DFT (PBE) predicts that GaCuBaP2 [I-4m2] (uniaxial [100] strain of -0.5%) (remark: doubtful) has a density of states within about 0.2 eV of the Fermi level of 0.101 states/eV per atom.
HSE06@PBE gives SnSiO4 [Cmmm] a calculated smallest direct gap of 4.037 eV.
DFT (PBEsol) gives In3Ag [I4/mmm] a density of states within about 0.2 eV of the Fermi level of 0.410 states/eV per atom and a mean Fermi velocity of 12.77 10⁵ m/s.
DFT (PBEsol) predicts that W2SrBaO8 [I-4] has a lattice constant a of 5.534 Å, a lattice constant c of 12.23 Å, a density of 6.390 g/cm³ and a mean distance to the nearest neighbour of 1.938 Å.
DFT (PBE) predicts that HfTiCrN3 [P3m1] (-2% isotropic strain within the (0001) plane) has a lattice constant a of 3.031 Å, a lattice constant c of 7.400 Å, a density of 9.036 g/cm³, a mean distance to the nearest neighbour of 2.118 Å, a shortest distance from Ti to its first shell of neighbours of 2.131 Å and a longest distance from Ti to its first shell of neighbours of 2.143 Å.
r2SCAN+D3(BJ) gives Zn3Bi2S2Cl8 [C2/m] a hole mass (harmonic mean over directions) of 1.559 m_e.
DFT-LDA gives NiPdPtFe [Pmmm] (+1.5% isotropic strain within the (010) plane) a net magnetic moment of 1.13 μB/atom.
MACE-MPA-0 (machine-learned potential) gives TiTaN [P4/nmm] a volume of 12.7 Å³/atom.
DFT-LDA predicts that TaBiBa2O6 [P4/mmm] has a density of states within about 0.2 eV of the Fermi level of 0.092 states/eV per atom.
Measurements on PbSO3 (phase not stated) find a formation enthalpy of -669.9 kJ/mol (298 K). DFT-LDA predicts that PbSO3 [P2_1/m] has a formation energy of -1.69 eV/atom.
DFT (PBE) gives BeLiAs [P4/nmm] an elastic constant C33 of 94.93 GPa, an elastic constant C44 of 35.19 GPa, a Poisson's ratio (Hill average) of 0.241, a longitudinal speed of sound in a polycrystal of 5.372 km/s, a transverse speed of sound in a polycrystal of 3.137 km/s and an elastic Debye temperature of 424.7 K.
DFT (PBE) predicts that TiVCN [R3m] (on the lattice of TiNbCN) has a density of states within about 0.2 eV of the Fermi level of 0.498 states/eV per atom and a mean Fermi velocity of 3.699 10⁵ m/s.
WC predicts that Ge3Si3N8 [P31c] (+3% biaxial strain in the (0001) plane) has a calculated smallest direct gap of 2.906 eV.
As measured, SrNa2GeS4 (R3c) has a band gap of 3.8 eV (powder, optical absorption edge). GW (G0W0@PBE) predicts that SrNa2GeS4 [I-42m] has a calculated smallest direct gap of 4.255 eV.
DFT (r2SCAN) predicts that Ga2Ca [P6_3/mmc] has a volume of 21.0 Å³/atom.
DFT (PBEsol) gives Ga3ScO6 [Cm] (+1% isotropic strain within the (001) plane) (remark: doubtful) a hole mass (harmonic mean over directions) of 1.041 m_e.